Simulation summary

Formula; Symmetry; Functional; Incompressibility [GPa]; experiment
lanthanum ruthenium germanide LaRuGe; P4/nmm, tetragonal; r²SCAN; 74; -
InSbSe; Pm, monoclinic; r²SCAN+rVV10; 22; -
Ni3CuAlSi3; R3; r²SCAN; 178; -
As2S3; I213; r²SCAN+rVV10; 5; As2S3 (monoclinic alpha (orpiment), P21/c): bulk modulus = 13.3 GPa (300 K, high-pressure powder XRD)
calcium palladium antimonide Ca₂Pd₂Sb; P4/mbm, tetragonal; r²SCAN; 69; -
KNaCaY₂ZrSb₂SeCl₂; P4/nmm, tetragonal; LDA; 49; -
platinum gallium silicide PtGaSi; F4̄3m, cubic; r²SCAN; 148; -
Fe4CoAs4; I4/m; r²SCAN; 78; -
sodium silicide NaSi; C2/c, monoclinic; r²SCAN+rVV10; 24; bulk modulus = 24 GPa (powder, Murnaghan equation of state)
intermetallic NiPt₃; P3̄m1, trigonal; r²SCAN; 244; -
stannite-type Cu₂HgGeS₄; -; r²SCAN; 77; -
Nb₂₉Se₆S₄; C2/m, monoclinic; r²SCAN; 88; -
KCuU₂V₂O₁₂; Pc, monoclinic; r²SCAN; 38; -
Mn5Si3-type Zr₅Si₃; -; r²SCAN; 133; -
LaHoSiO₄Te; Pbcm, orthorhombic; r²SCAN; 111; -
PbI2; Pnnm; r²SCAN+rVV10; 21; PbI2 (CdI2 type, P-3m1): bulk modulus = 14.71 GPa (298 K, isothermal, Hill average of single-crystal elastic constants, Brillouin scattering)